Computed values

SrHfO3 in Imma, +1% uniaxial strain along [100] by AM05 => total energy per atom referenced to zero strain 1.042 meV/atom, σ_uniaxial (tensile > 0) 2.447 GPa
Co-In-Ni compound CoInNi in No. 156 by vdW-DF-cx => enthalpy of formation 0.40 eV per atom
Na2BaNBr in P4/mmm by r2SCAN => calculated band gap 0.00 eV
Nb2MnCoSb2 (niobium manganese cobalt antimonide) in No. 160, +3% uniaxial strain along [11-20] by SevenNet-0 (machine-learned potential) => average volume per atom 18.0 Å3/atom
SnZnSe2 (tin zinc selenide) in No. 187 by rVV10 (remark: without LO-TO splitting) => highest optical phonon frequency at Γ 238 cm⁻¹
Rb2MnTe2 (rubidium manganese telluride) in No. 72, -0.75% biaxial strain in the (001) plane by PET-OMat-S (machine-learned potential) => average volume per atom 40.5 Å3/atom [measured: unstrained Rb2MnTe2 (Ibam): volume 39.08 Å³/atom (diffraction)]
CdHg3Te4 in P-43m by PBEsol => longitudinal wave velocity of the polycrystalline aggregate 2.867 km/s, transverse elastic wave velocity in the polycrystal 1.375 km/s, Debye characteristic temperature from elastic data 141.6 K
α-WSnO4, +1.2% biaxial strain in the (010) plane by HSE06@PBE => calculated band gap 2.42 eV [measured: unstrained WSnO4 (α, Pnna): band gap 1.7 eV (approximate)]
copper in No. 225 by PBEsol => cell length a 3.566 Å, mass density 9.310 g cm⁻³, nearest-neighbor distance averaged over all atoms 2.521 Å [measured: a = 3.61 Å (cubic), density 8.94 g/cm³ (ccp, 293 K)]
V2NbN3 in P-6, +1.5% biaxial strain in the (0001) plane by PBEsol => calculated band gap 0.00 eV
MoCrO6 (molybdenum chromium oxide) in No. 38, +1.5% biaxial strain in the (001) plane by PBEsol => average volume per atom 13.9 Å3/atom
B1 hafnium(IV) carbide by SCAN => DOS near EF (about ±0.2 eV) 0.126 states/eV per atom, Drude ħω_p (rms average over x, y and z) 3.638 eV, directionally averaged resistivity–mean free path product 27.92 10⁻¹⁶ Ω m²
Ru-Ni compound RuNi in No. 129 by PBEsol => DOS near EF (about ±0.2 eV) 1.367 states/eV per atom, mean carrier speed at the Fermi energy 3.343 10⁵ m/s
K2ZnF2Cl2 in No. 139 by PET-MAD-S 1.6 (machine-learned potential) => single-crystal elastic constant C44 7.74 GPa
β-GaAlO3, -1.5% uniaxial strain along [010] by PBE => average electron effective mass 0.31 mₑ
Cs-Mg-Bi compound CsMgBi in No. 129 by PET-OMAD-S (machine-learned potential) => bulk elastic modulus 16 GPa